DFT results

r2SCAN predicts that the (001) surface of La₃CrS₆ (space group Pnnm) has a specific surface energy of 0.84 J m-2.

r2SCAN predicts that the (110) surface of MgTiON (space group P4/mmm) has a specific surface energy of 1.28 J m-2.

r2SCAN predicts that the (110) surface of half-Heusler ScNiBi (space group F4̄3m) (nonmagnetic calculation) has a VBM depth below vacuum of 3.79 eV.

self-consistent phonons (a learned potential corrected by r2SCAN, on DFT's structure as the potential relaxed it when warm) predicts that La₆MgIn (space group Fm3̄m) (temperature: 300) has a lowest static phonon frequency in the supercell at 300 K (SCPH, r2SCAN-corrected potential) of 24 cm⁻¹, a lowest cell-doubling ω_static (SCPH, 300 K, r2SCAN-corrected MLP) of 25 cm⁻¹, a static ω(Γ) of the lowest optical branch at T = 300 K (SCPH, ML potential corrected to r2SCAN) of 24 cm⁻¹, a SCPH anharmonicity parameter σ at T = 300 K with quantum nuclear motion, using an interatomic potential corrected to the r2SCAN level of 0.33, a SCPH volume V at T = 300 K with an interatomic potential corrected to the r2SCAN level of 33.63 Å3/atom and a F_vib(300 K, SCPH, r2SCAN-corrected MLIP) of -89.4 meV/atom.

Boltzmann equation in r2SCAN predicts that Mg₃Ta₆O₁₁ (space group P3̄m1) (temperature: 300) has a r2SCAN BTE lattice thermal conductivity at 300 K, averaged over x, y and z of 17.44 W/(m K), a smallest principal value of the lattice thermal conductivity tensor at 300 K from the Boltzmann transport equation with r²SCAN of 14.10 W/(m K), a max-to-min anisotropy ratio of the phonon thermal conductivity at 300 K from r²SCAN BTE calculations of 1.36, a mean fractional phonon linewidth at T = 300 K from r²SCAN Boltzmann transport calculations of 0.87 % and a fraction of the phonon thermal conductivity carried by interband tunneling at 300 K (r2SCAN BTE) of 1.41 %.

r2SCAN gives Cr₆AlSi₂B₆ (space group Cmmm) a heat of formation of -0.35 eV/atom.

HSEsol gives BeGa₂O₄ (space group Pnma) a net magnetic moment μ of 0.00 μB/atom.

r2SCAN+U predicts that Ti₂O₃ (space group Ibca) has a density ρ of 4.32 g cm⁻³ and an energy above the convex hull of competing phases of -43 meV/atom. In experiments on Ti2O3 (hexagonal, R-3c), the density is 4.6 g/cm³ (theoretical density).

r2SCANh gives CsLu₄Ga₃Hf₂O₁₅ (space group P3) a static k value of 11.2.

HSE06 predicts that Bi2O2(TeO3) (space group P1) has a calculated band gap E_g of 3.16 eV. When Bi2O2(TeO3) (Aem2) is measured, the band gap is 3.21 eV.

Boltzmann equation in r2SCAN gives Mg₅Ga₆O₁₄ (space group P1̄) (temperature: 300) a r2SCAN BTE lattice thermal conductivity at 300 K, averaged over x, y and z of 11.47 W/(m K), a smallest principal value of the lattice thermal conductivity tensor at 300 K calculated with the r²SCAN functional of 10.1 W/(m K), a max-to-min anisotropy ratio of the phonon thermal conductivity at 300 K from r²SCAN BTE calculations of 1.22, a mean fractional phonon linewidth at T = 300 K from r²SCAN Boltzmann transport calculations of 1.54 % and a fraction of the phonon thermal conductivity carried by interband tunneling at 300 K (r2SCAN BTE) of 7.33 %.

phonons alone in PBEsol, with the spins held in order, at 300 K gives HfMnFe4 (space group F-43m) a resistivity due to electron-phonon scattering at 300 K of 19.15 μΩ-cm and a mean free path of conduction electrons at 300 K limited by lattice vibrations alone of 6.8 nm.

r2SCAN+rVV10 predicts that Cs₅RbIn₂Bi₂As₂ (space group C2/m) has a heat of formation of -0.57 eV/atom.

r2SCAN predicts that CeCmO₄ (space group P4/nmm) has a phonon mean free path at which the normalized cumulative κ_L reaches 0.5 (BTE with r2SCAN, T = 300 K) of 12.0 nm and a four-phonon scattering rate of heat-carrying phonons normalized to their total rate at 300 K (Boltzmann equation, r2SCAN functional) of 3.1 %.

r2SCAN predicts that Be₂Ge₅N₈ (space group Pnma) has a density ρ of 5.24 g cm⁻³, an energy above the convex hull of competing phases of 64 meV/atom and an atomization energy per atom of 4.77 eV/atom.

r2SCAN predicts that ZnP₂N₄ (space group R3̄) has a density ρ of 4.12 g cm⁻³, an energy above the convex hull of competing phases of -95 meV/atom and an atomization energy per atom of 4.48 eV/atom.

r2SCAN predicts that Mg₂GaSbN₄ (space group Pc) (temperature: 300) has a phonon thermal conductivity κ_ph in the direction where it is highest, from the Boltzmann equation with r2SCAN at 300 K of 55.31 W/(m K), an average lattice thermal conductivity κ_L at 300 K without isotope scattering (Boltzmann transport equation, r2SCAN) of 53.46 W/(m K), a four-phonon scattering rate of heat-carrying phonons normalized to their total rate at 300 K (Boltzmann equation, r2SCAN functional) of 2.3 %, a phonon mean free path at which the normalized cumulative κ_L reaches 0.5 (BTE with r2SCAN, T = 300 K) of 344.0 nm, a lattice thermal conductivity κ_a at 300 K from r2SCAN BTE calculations of 55.29 W/(m K) and a κ_lat,b (300 K, BTE, r2SCAN) of 50.90 W/(m K).

HSEsol predicts that Ga2AlAs3 (space group Cmc21) has an average volume per atom of 22.4 Å3/atom.

r2SCAN gives Mg₂HgTe₃ (space group P6₁) a shear modulus of 13 GPa and a Young's modulus of elasticity of 35 GPa.

r2SCAN predicts that SrY2Te3 (space group P63/mmc) has a shear modulus of 21 GPa and a Young's modulus of elasticity of 56 GPa.

HSE06 predicts that Al4GeSiAs4 (space group P3m1) has a calculated E_g (direct) of 0.64 eV, a density ρ of 3.73 g cm⁻³ and an energy above the convex hull of competing phases of 21 meV/atom.

r2SCAN gives the (102) surface of Ta₃Ru (space group P4/mmm) a specific surface energy of 2.74 J m-2.

a model fitted to full electron-phonon transport (PBEsol, on bands fitted to HSE06's, with spin-orbit coupling) predicts that 3C-GeC (carriers: both) (remark: not converged) has a highest direction-averaged electron power factor (PF), modelled by a fit to full matrix elements of 61 μW/(cm K²) and a highest direction-averaged hole power factor (PF), modeled by a fit to full matrix elements of 83 μW/(cm K²).

r2SCAN+D4 predicts that the (101̄) surface of ZrTe₂S (space group P2₁/m) has an electron work function of 4.37 eV.